Computed values

PET-OMAD-S (machine-learned potential) run on Sr2TiSnO6 (I4/m), +1% uniaxial strain along [001] finished: E_strain = 0.908 meV/atom, uniaxial tensile stress (negative in compression) = 2.309 GPa
DFT-LDA run on lanarkite-type Pb₂MoO₅, [010] axis strained uniaxially by +1% (remark: doubtful) finished: electron effective mass = 1.27 m_e
MS2 run on delta2-MoN finished: DOS within ~0.2 eV of E_F = 0.452 states/eV per atom, mean Fermi speed = 7.161 10⁵ m/s
DFT-LDA run on GeO2 (I41/amd) finished: calculated minimum direct energy gap = 2.852 eV [observed: GeO2 (rutile, P42/mnm): band gap = 4.68 eV]
DFT-LDA run on Pb2CdH6 (I4/mmm) finished: calculated bandgap = 0.00 eV
PBE+D3 run on Al₄Se₃S (P3m1) finished: electron effective mass = 0.76 m_e
vdW-DF-cx run on ZrO₂ (P4₂/nmc) finished: volume per atom = 11.2 Å^3/atom [observed: volume = 11.16 Å³/atom (diffraction)]
DFT (PBEsol) run on Y2ScGaN4 (P4mm), on the lattice of Y2ScInN4 finished: m_h* (harmonic average over directions) = 0.346 m_e
DFT (r2SCAN) run on Ta₂NbN₃ (P-62c) finished: formation enthalpy = -1.35 eV per atom
DFT (PBEsol) run on Rb4GaNbF12 (P-3m1) (remark: doubtful: the result may have an error that comes from the set-up or the analysis) finished: m_h* (harmonic average over directions) = 6.942 m_e
DFT (PBE) run on YGaAlN₃ (C2/m), in the YScAlN₃ lattice finished: calculated minimum direct energy gap = 1.827 eV
DFT-LDA run on α-Si₃N₄ finished: unit-cell parameter a = 7.738 Å, unit-cell parameter c = 5.608 Å, crystal density = 3.204 g/cm^3, mean distance to the closest neighbouring atom = 1.724 Å [observed: a = 7.748, c = 5.618 Å (hexagonal, 298 K, hexagonal form with the longer c axis), density = 3.18 g/cm³ (α hexagonal, theoretical density)]
DFT (PBEsol) run on Pb₂AlTaO₆ (P4/mmm) (remark: doubtful) finished: electron effective mass = 0.43 m_e
AM05 run on Ni₅AuZn₆ (Pmmm) (remark: doubtful: it includes the strain energy of another functional's geometry) finished: formation enthalpy = -0.26 eV per atom
DFT (PBE) run on CaSrTi₂O₆ (P4/mmm) finished: calculated minimum direct energy gap = 2.024 eV
DFT-LDA run on GaScAl₂O₆ (R3), (0001) biaxial strain, ε = -1% finished: calculated minimum direct energy gap = 4.817 eV
DFT (r2SCAN) run on Sn₂WCrS₈, 2D slab (remark: doubtful) finished: E_vac − E_F = 3.88 eV
DFT (PBE) run on TiWN (P3m1), [0001] axis strained uniaxially by +3% finished: average lateral strain = -0.906 %
PBE0@PBE run on In₂SeS, 2D slab, in-plane uniaxial ε = +2%, ⊥ shortest lattice translation finished: calculated bandgap = 3.11 eV
PET-OMat-S (machine-learned potential) run on Ni₂FeCo (Pmm2) finished: lowest optical phonon frequency at Γ (imaginary shown as negative) = 135.2 cm^-1
PBE0@PBE run on MgZn₃O₄ (I-42m), (001) in-plane biaxial strain of +2.4%, no out-of-plane cell relaxation finished: calculated bandgap = 3.64 eV [observed: MgZn3O4 (alloy, P63mc): band gap = 3.83 eV (film, optical absorption)]
PBE+D3(BJ) run on Ag2ZnIn2S5 (P3m1), +4.5% biaxial strain in the (0001) plane finished: calculated bandgap = 0.00 eV
LDA+U run on Sr₂ZrTiO₆ (I4/m) finished: volume per atom = 12.5 Å^3/atom
DFT (PBE) run on La₂FeAlO₆ (P4/mmm) (remark: doubtful: the run may have ended in a false, metastable or unconverged electronic or spin state) finished: total magnetic moment per atom = 0.23 μB/atom
DFT-LDA run on Cd5SeTe4 (I4/mmm), -1% uniaxial strain along [110] finished: DOS within ~0.2 eV of E_F = 0.429 states/eV per atom
PET-MAD-S 1.6 (machine-learned potential) run on TaAsCl, sheet, +1.6% uniaxial strain along a shortest lattice vector (remark: without LO-TO splitting) finished: highest Γ-point phonon frequency = 297 cm^-1
PET-OMAD-S (machine-learned potential) run on Al5In3P2As2Sb4 (Cm) finished: volume per atom = 26.9 Å^3/atom
HSE06@PBE run on MgZnSnO₄ (Imma), (001) biaxial strain, ε = +2.4% finished: calculated bandgap = 2.67 eV
DFT (PBE) run on TiSiO₄ (Cmmm), in the SiGeO₄ lattice finished: mean distance to the closest neighbouring atom = 1.804 Å, mean bond length between the Ti site and its 6 nearest neighbours = 1.925 Å
hybrid DFT (HSE06) run on CdSb₂SnS₆, 2D slab finished: calculated bandgap = 1.62 eV
DFT (PBE) run on HfV₃S₄O₄ (Cmmm), in the HfW₃S₄O₄ lattice finished: DOS within ~0.4 eV of E_F = 0.533 states/eV per atom, degree of spin polarisation around E_F = 74.79 %
DFT (PBE) run on CoTi (Pm-3m) (remark: doubtful) finished: total magnetic moment per atom = 0.44 μB/atom